Task: estimate the r2SCAN+D4 result for ZrTeSe (space group #156).
Answer: volume 28.9 Å³/atom

Q: What does r2SCAN+rVV10 give for YScSCl2 (space group P3m1)?
A: The volume is 22.2 Å³/atom.

Q: What does PBEsol give for SrCuGe3 (space group I4mm)?
A: The volume is 19.5 Å³/atom.

Task: estimate the r2SCAN+rVV10 result for ScBr3Cl2 (space group #12).
Answer: volume 27.9 Å³/atom

Task: estimate the r2SCAN result for NaPt (space group P-6m2).
Answer: volume 16.5 Å³/atom

Q: What does r2SCAN give for CsRbS (cesium rubidium sulfide) (space group #216)?
A: The volume is 42.4 Å³/atom.

Q: What does r2SCAN give for Rb2BiH (space group Pnma)?
A: The volume is 44.3 Å³/atom.

Q: What does r2SCAN+rVV10 give for Nb2CI2 (space group #166)?
A: The volume is 21.4 Å³/atom.

Task: estimate the r2SCAN+rVV10 result for YCCl (space group #12).
Answer: volume 19.7 Å³/atom

Task: estimate the r2SCAN result for KAlSi (space group I41md).
Answer: volume 25.7 Å³/atom

Q: What does r2SCAN+rVV10 give for PtGeSe (space group #146)?
A: The volume is 18.4 Å³/atom.
Experiment gives PtGeSe (Pca21) a volume of 18.24 Å³/atom (diffraction).

Q: What does r2SCAN+rVV10 give for K3Li2Th3P4 (potassium lithium thorium phosphide) (space group #164)?
A: The volume is 29.8 Å³/atom.

Task: estimate the r2SCAN+rVV10 result for CsBrF2 (space group R-3m).
Answer: volume 22.6 Å³/atom

Q: What does r2SCAN give for KCdGeF7 (space group #5)?
A: The volume is 13.8 Å³/atom.

Task: estimate the r2SCAN result for HoRh3O6 (holmium rhodium oxide) (space group #12).
Answer: volume 12.3 Å³/atom

Q: What does r2SCAN give for Sr3ZnN (strontium zinc nitride) (space group #221)?
A: The volume is 28.7 Å³/atom.

Q: What does r2SCAN give for CsNaNi4As4 (space group P4/mmm)?
A: The volume is 19.6 Å³/atom.

Q: What does r2SCAN give for intermetallic Mg5Sn3 (space group #129)?
A: The volume is 25.3 Å³/atom.

Task: estimate the optB86b-vdW result for verbeekite (palladium diselenide).
Answer: volume 20.2 Å³/atom
When PdSe2 (Pbca) is measured, the volume is 21.20 Å³/atom (diffraction).

Task: estimate the r2SCAN result for RbGeBrCl2 (space group #33).
Answer: volume 32.2 Å³/atom

Q: What does r2SCAN give for InHBr2 (space group #71)?
A: The volume is 25.2 Å³/atom.

Task: estimate the PBEsol result for PdAu2O4 (palladium gold oxide) (space group #65).
Answer: volume 14.6 Å³/atom

Task: estimate the r2SCAN result for Mg3Pd2AuH3 (magnesium palladium gold hydride) (space group #47).
Answer: volume 12.2 Å³/atom

Q: What does r2SCAN+rVV10 give for Cs3RhClF5 (space group #8)?
A: The volume is 23.0 Å³/atom.

Q: What does r2SCAN+rVV10 give for Ta2BS2 (space group #166)?
A: The volume is 16.3 Å³/atom.

Q: What does r2SCAN give for Sr2NiZrO6 (strontium nickel zirconium oxide) (space group #148)?
A: The volume is 12.1 Å³/atom.

Q: What does HSE06 give for CdTeO4 (space group P2/c)?
A: The volume is 12.8 Å³/atom.

Task: estimate the PBEsol result for intermetallic LiNiSn (space group #194).
Answer: volume 14.9 Å³/atom

Task: estimate the r2SCAN+rVV10 result for Zr2CBr2 MXene.
Answer: volume 20.0 Å³/atom

Task: estimate the r2SCAN+rVV10 result for NaRhTe2 (sodium rhodium telluride) (space group #166).
Answer: volume 24.9 Å³/atom

Q: What does r2SCAN give for intermetallic Os2Be (space group #139)?
A: The volume is 11.9 Å³/atom.

Task: estimate the HSE06+D3 result for KCN4 (space group #12).
Answer: volume 13.6 Å³/atom